PBEsol predicts that MgSc2V2Cd (Cmmm) has a calculated electronic band gap of 0.0 eV.
r2SCAN gives Th3Tl5 (Cmcm) (+1% biaxial strain in the (001) plane) a lattice parameter along the a axis of 10.46 Å, a b lattice parameter of 8.487 Å, a cell parameter along the c axis of 10.38 Å, a theoretical density of 12.38 g/cm³, a mean nearest-neighbour distance of 3.173 Å and a distance from thorium to the closest atom in its first coordination shell of 3.143 Å.
PBE predicts that K2HgTiTe4 (I-42m) (-4.5% biaxial strain in the (001) plane, other dimensions held) has a calculated electronic band gap of 1.0 eV.
LDA predicts that ordered SnS₀.₇₅Se₀.₂₅ (Cmmm) (+1.5% biaxial strain in the (001) plane) has an E(ε) − E(0) of 3.866 meV/atom and a ⟨σ∥⟩ (tension positive) of 1.704 GPa.
HSE06@PBE gives ordered Cd₀.₅Zn₀.₅Te (R3m) a calculated minimum direct band gap of 1.589 eV.
MACE-MPA-0 (machine-learned potential) gives Hf₂O₆Th (C2/m) a formation energy of -3.8 eV atom⁻¹.
GFN1-xTB (tight binding) predicts that AlB₅N₆ (Amm2) (remark: doubtful: it relaxed to a cell whose proportions differ from the given one's by over 8%) has a CBM effective mass of 1.12 m₀.
PBEsol predicts that CaF₄Pd (I4/mcm) has a V/N of 13 Å3/atom.
PBE gives Y3AlN4 (P-43m) a formation energy of -1.3 eV atom⁻¹.
PET-OMat-S (machine-learned potential) gives ordered Zr₀.₄Ti₀.₆N (R3̄m) (+2% uniaxial strain along [1-100], other dimensions held) an E(ε) − E(0) of 5.362 meV/atom and a uniaxial stress (tension positive) of 7.911 GPa.
PET-OMat-S (machine-learned potential) gives AgLa₃ (P6₃/mmc) a V/N of 31 Å3/atom.
PET-MAD-S 1.6 (machine-learned potential) gives S₅TaV (I4mm) (remark: without LO-TO splitting) a highest phonon wavenumber at q = 0 (without LO–TO splitting) of 465 1/cm.
r2SCAN gives Li2In2Sn2Sb3As (Fmm2) a density of states N(E) averaged over approximately EF ± 0.2 eV of 0.339 states/eV per atom.
AM05 gives ordered Sc₀.₅Ga₀.₅N (R3̄m) (on the lattice of ScInN2) a calculated electronic band gap of 0.7 eV.
PET-OMAD-S (machine-learned potential) predicts that BiGa₄Sb₃ (Amm2) has a bulk modulus of 46 GPa.
PBE predicts that Cr₃FeTaW (P3̄m1) has a formation energy of 0.0 eV atom⁻¹.
r2SCAN predicts that Cu₃PTe₄ (I4̄2m) (+1% biaxial strain in the (100) plane) has a density of states N(E) averaged over approximately EF ± 0.2 eV of 0.159 states/eV per atom, an E(ε) − E(0) of 1.086 meV/atom and a ⟨σ∥⟩ (tension positive) of 0.695 GPa.
PBEsol gives Mg₆N₂PSb (P4/mmm) a V/N of 15 Å3/atom.
PBE predicts that ordered Hf₀.₇₅Ti₀.₂₅O₂ (Cmmm) has a calculated minimum direct band gap of 1.804 eV.
PBEsol gives ordered CdS₀.₅Se₀.₅ (Cm) (Cm order with 56% unlike pairs) a formation energy of -0.6 eV atom⁻¹.
PBEsol predicts that In₂NP (P4/mmm) has a formation energy of 0.4 eV atom⁻¹.
PBEsol predicts that ordered Mg₀.₅Zn₀.₅O (R3̄m) (remark: doubtful: it includes the strain energy of another functional's geometry) has a formation energy of -2.1 eV atom⁻¹.
PBE gives Au₂MnSnY (P4₂/mnm) a largest local magnetic moment (spin contribution) of 4.010 μB.
Measurements on Zr (P6/mmm) find a bulk modulus of 104 GPa (ultrasonic interferometry at 6.9-10.9 GPa). PET-MAD-S 1.6 (machine-learned potential) gives omega-zirconium (P6/mmm) a bulk modulus of 88 GPa.
PBE gives molybdenum mononitride (P6₃/mmc) (+1.6% biaxial strain in the (0001) plane) a density of states N(E) averaged over approximately EF ± 0.2 eV of 0.412 states/eV per atom, an E(ε) − E(0) of 10.26 meV/atom and a ⟨σ∥⟩ (tension positive) of 10.24 GPa.
PBEsol predicts that CuInO₃ (R3m) (-2.4% uniaxial strain along [0001]) has a density of states N(E) averaged over approximately EF ± 0.2 eV of 0.335 states/eV per atom, an E(ε) − E(0) of 3.274 meV/atom and a uniaxial stress (tension positive) of -4.061 GPa.
LDA predicts that AlBe (P6̄m2) (at 16 GPa) has a density of states N(E) averaged over approximately EF ± 0.2 eV of 0.381 states/eV per atom and a Fermi velocity averaged over the Fermi surface of 11.28 10⁵ m/s.
PBEsol gives Al₃As₂P (P3m1) (+1.5% biaxial strain in the (11-20) plane, other dimensions held) (remark: doubtful) a CBM effective mass of 0.33 m₀.
revPBE predicts that AuNaSe (P4/nmm) has a formation energy of -0.5 eV atom⁻¹.
rev-vdW-DF2 predicts that orthorhombic silicon diselenide (+1.5% biaxial strain in the (001) plane) has a calculated minimum direct band gap of 1.694 eV.
r²SCAN+D3(BJ) predicts that AgAuBiCu (P3m1) has a density of states N(E) averaged over approximately EF ± 0.2 eV of 0.347 states/eV per atom.
rSCAN gives ordered Sn₀.₂₅Si₀.₇₅O₂ (P2/m) a calculated minimum direct band gap of 3.731 eV.